Computed values

Task: estimate the PET-OMAD-S (machine-learned potential) result for F₂SZr (space group P4/mmm).
Answer: elastic stiffness c44 20.93 GPa, Poisson's ratio νH in the Hill approximation 0.305, polycrystalline P-wave velocity 6.777 km s⁻¹, transverse elastic wave velocity in the polycrystal 3.591 km s⁻¹ and elastic-constant Debye temperature TD 433.1 K

Task: estimate the MACE-MPA-0 (machine-learned potential) result for As₃ClMgZr₂ (space group P4/mmm).
Answer: elastic stiffness c44 17.26 GPa, Poisson's ratio νH in the Hill approximation 0.277, polycrystalline P-wave velocity 4.760 km s⁻¹, transverse elastic wave velocity in the polycrystal 2.642 km s⁻¹ and elastic-constant Debye temperature TD 311.1 K

Q: What does MACE-MPA-0 (machine-learned potential) give for AlBPSb (space group P3m1)?
A: The elastic stiffness c44 is 18.76 GPa, the Poisson's ratio νH in the Hill approximation is 0.338, the polycrystalline P-wave velocity is 5.070 km s⁻¹, the transverse elastic wave velocity in the polycrystal is 2.506 km s⁻¹ and the elastic-constant Debye temperature TD is 321.2 K.

Q: What does PET-MAD-S 1.6 (machine-learned potential) give for PbSiGe2 (space group R3m)?
A: The elastic stiffness c44 is 25.74 GPa.

Q: What does PET-OMat-S (machine-learned potential) give for Pb₂SeTe (space group P4/mmm) (at 1.5 GPa)?
A: The elastic stiffness c44 is 10.89 GPa, the Poisson's ratio νH in the Hill approximation is 0.306, the polycrystalline P-wave velocity is 3.098 km s⁻¹, the transverse elastic wave velocity in the polycrystal is 1.639 km s⁻¹ and the elastic-constant Debye temperature TD is 172.2 K.

Task: estimate the SevenNet-l3i5 (machine-learned potential) result for NaLaIrO4 (space group I4mm).
Answer: elastic stiffness c44 27.21 GPa

In experiments on Ir (Fm-3m), the C44 is 268.82 GPa (single crystal, 298 K), the Poisson's ratio is 0.26 (fcc, 293 K), the longitudinal speed of sound is 5380 m/s (fcc, 293 K), the transverse speed of sound is 3050 m/s, or 3.05 km/s (fcc) and the Debye temperature is 420 K (calorimetric, fit of specific heat).
Task: estimate the DFT-PBE result for fcc Ir (space group Fm-3m).
Answer: elastic stiffness c44 259.3 GPa, Poisson's ratio νH in the Hill approximation 0.235, polycrystalline P-wave velocity 5.414 km s⁻¹, transverse elastic wave velocity in the polycrystal 3.186 km s⁻¹ and elastic-constant Debye temperature TD 431.4 K

Task: estimate the MACE-MPA-0 (machine-learned potential) result for Zr2Ti2CN3 (space group R-3m).
Answer: elastic stiffness c44 165.3 GPa, Poisson's ratio νH in the Hill approximation 0.254, polycrystalline P-wave velocity 8.596 km s⁻¹, transverse elastic wave velocity in the polycrystal 4.940 km s⁻¹ and elastic-constant Debye temperature TD 733.1 K

Task: estimate the MACE-MPA-0 (machine-learned potential) result for N₂NbV (space group P3m1) (remark: doubtful: it relaxed to a cell whose proportions differ from the given one's by over 8%).
Answer: elastic stiffness c44 40.37 GPa

Q: What does PBE+D4 give for Li₂RbSb (space group Fm3̄m)?
A: The elastic stiffness c44 is 0.47 GPa and the Poisson's ratio νH in the Hill approximation is 0.390.

Task: estimate the DFT (LDA) result for BAlSb2 (space group R3m).
Answer: elastic stiffness c44 39.83 GPa, Poisson's ratio νH in the Hill approximation 0.237, Vickers hardness (empirical model) 6.783 GPa, polycrystalline P-wave velocity 5.042 km s⁻¹, transverse elastic wave velocity in the polycrystal 2.959 km s⁻¹ and elastic-constant Debye temperature TD 344.6 K

Q: What does DFT (LDA) give for Hg₅S₃Se₂ (space group I4̄m2)?
A: The elastic stiffness c44 is 23.31 GPa, the Poisson's ratio νH in the Hill approximation is 0.386, the polycrystalline P-wave velocity is 3.204 km s⁻¹, the transverse elastic wave velocity in the polycrystal is 1.383 km s⁻¹ and the elastic-constant Debye temperature TD is 156.8 K.

When Pt (Fm-3m) is measured, the longitudinal speed of sound is 4152 m/s (polycrystal) and the transverse speed of sound is 1.73 km/s (293 K). When Pt (phase not stated) is measured, the Poisson's ratio is 0.39 (293 K, isotropic solid) and the Debye temperature is 225 K (100 to 300 K, calorimetric, chosen to fit specific heat at 100-300 K).
Task: estimate the EAM (force field) result for hcp Pt.
Answer: elastic stiffness c44 42.37 GPa, Poisson's ratio νH in the Hill approximation 0.395, polycrystalline P-wave velocity 4.054 km s⁻¹, transverse elastic wave velocity in the polycrystal 1.688 km s⁻¹ and elastic-constant Debye temperature TD 229.3 K

Q: What does MACE-MPA-0 (machine-learned potential) give for MoNi (space group P4/mmm)?
A: The elastic stiffness c44 is 125.7 GPa, the Poisson's ratio νH in the Hill approximation is 0.351, the polycrystalline P-wave velocity is 5.952 km s⁻¹, the transverse elastic wave velocity in the polycrystal is 2.851 km s⁻¹ and the elastic-constant Debye temperature TD is 403.8 K.

Task: estimate the PET-OMat-S (machine-learned potential) result for calcite-type AlBO₃.
Answer: elastic stiffness c44 93.10 GPa, Poisson's ratio νH in the Hill approximation 0.240, polycrystalline P-wave velocity 10.24 km s⁻¹, transverse elastic wave velocity in the polycrystal 5.993 km s⁻¹ and elastic-constant Debye temperature TD 983.5 K

Task: estimate the PET-OMat-S (machine-learned potential) result for Pb₅S₂Se₃ (space group R3̄m).
Answer: elastic stiffness c44 37.91 GPa

When unstrained HgS (cinnabar, P3121) is measured, the longitudinal speed of sound is 2.4 km/s and the transverse speed of sound is 1.27 km/s. When unstrained HgS (phase not stated) is measured, the Debye temperature is 152 K (calorimetric, extrapolated to 0 K).
Task: estimate the PET-OMAD-S (machine-learned potential) result for wurtzite HgS (on the lattice of CdS).
Answer: elastic stiffness c44 9.90 GPa, Poisson's ratio νH in the Hill approximation 0.415, polycrystalline P-wave velocity 3.215 km s⁻¹, transverse elastic wave velocity in the polycrystal 1.226 km s⁻¹ and elastic-constant Debye temperature TD 142.1 K

Task: estimate the PET-OMAD-S (machine-learned potential) result for Ge₉Si (space group R3m).
Answer: elastic stiffness c44 36.69 GPa

Q: What does PET-OMat-S (machine-learned potential) give for AlCoPt₂ (space group R3m)?
A: The elastic stiffness c44 is 59.04 GPa, the Poisson's ratio νH in the Hill approximation is 0.325, the polycrystalline P-wave velocity is 4.513 km s⁻¹, the transverse elastic wave velocity in the polycrystal is 2.300 km s⁻¹ and the elastic-constant Debye temperature TD is 317.2 K.

Task: estimate the EAM (force field) result for Al₅Mo₃ (space group P4/mmm).
Answer: elastic stiffness c44 29.49 GPa and Poisson's ratio νH in the Hill approximation 0.349

Measurements on La (Fm-3m) find a C44 of 18 GPa (fcc), a Poisson's ratio of 0.28 (fcc, polycrystal, derived from measured elastic moduli) and a Debye temperature of 140 K (compiled low-temperature limit). Measurements on La (P63/mmc) find a transverse speed of sound of 1.486 km/s (293 K). Measurements on La (hexagonal, P63/mmc) find a longitudinal speed of sound of 2770 m/s (293 K).
Task: estimate the optB88-vdW result for face-centered cubic La.
Answer: elastic stiffness c44 22.36 GPa, Poisson's ratio νH in the Hill approximation 0.276, polycrystalline P-wave velocity 2.772 km s⁻¹, transverse elastic wave velocity in the polycrystal 1.541 km s⁻¹ and elastic-constant Debye temperature TD 154.9 K

Task: estimate the MACE-MPA-0 (machine-learned potential) result for AlCu₂O₄Sc (space group P3̄m1).
Answer: elastic stiffness c44 25.59 GPa

Q: What does DFT-PBEsol give for YSc4N5 (space group I4/m) (remark: doubtful)?
A: The elastic stiffness c44 is 153.7 GPa, the Poisson's ratio νH in the Hill approximation is 0.197, the polycrystalline P-wave velocity is 9.194 km s⁻¹, the transverse elastic wave velocity in the polycrystal is 5.650 km s⁻¹ and the elastic-constant Debye temperature TD is 815.3 K.

Experiment gives In (I4/mmm) a C44 of 6.6 GPa (tetragonal).
Task: estimate the DFT-PBEsol result for In (space group I4/mmm).
Answer: elastic stiffness c44 12.40 GPa